Simulation summary

C14 HfMn2 by MACE-MPA-0 (a learned potential that was trained on PBE), at its own relaxed structure and not DFT's => volume 14.2 Å³ per atom [lab value: volume 14.79 Å³/atom (diffraction)]
inverse spinel MgFe2O4 (Imma), using the r2SCAN+U-optimized structure by G0W0@r2SCAN+U => theoretical band gap 3.08 eV
tetragonal LuAg2 (I4/mmm) by rev-vdW-DF2 => energy of formation -0.34 eV per atom
rocksalt EuTe by rev-vdW-DF2 (remark: without LO-TO splitting) => top optical phonon 119 cm⁻¹ [lab value: EuTe (Fm-3m): highest zone-centre phonon 110 cm⁻¹ (at 5 K, by far-infrared transmission, on a film)]